compound; symmetry; system; functional; remark; static relative permittivity; observed
CsAgSiC; Ama2; -; r2SCAN+D3(BJ); doubtful: it relaxed to a cell whose proportions differ from the given one's by over 8%; 7.7; -
monoclinic Ca2HfSnO6; C2/m; -; PBEsol; -; 40.3; -
monoclinic BaSrZnB2O6; Cm; -; r²SCAN; -; 13.5; -
K3BrCl2F6; C2/m; -; r²SCAN; -; 5.6; -
tetragonal NaInGeO4; I-4; -; r²SCAN; -; 6.0; -
NaLiMgCl4; P2/m; -; PBEsol; -; 6.4; -
rhombohedral MgAl2SnO6; R3; (0001)-plane biaxial strain: +1.5%; PBEsol; -; 11.9; -
CNAS (Ca3Al3Si2NbO14); -; -; r²SCAN; -; 15.1; static permittivity = 13.28 (single crystal, in the basal plane, resonance method)
Sr4SnSe5; R-3m; -; PBEsol; -; 21.5; -
2H-YCuO2; P63/mmc; +1.6% uniaxial strain along [0001]; r2SCAN+D3(BJ)-ATM; -; 10.2; -
rhombohedral Rb2AuBr; R-3m; -; GAM; -; 5.7; -
rhombohedral calcium hexafluoroplumbate; R-3; -; PBEsol; doubtful: it relaxed to a cell whose proportions differ from the given one's by over 8%; 5.7; -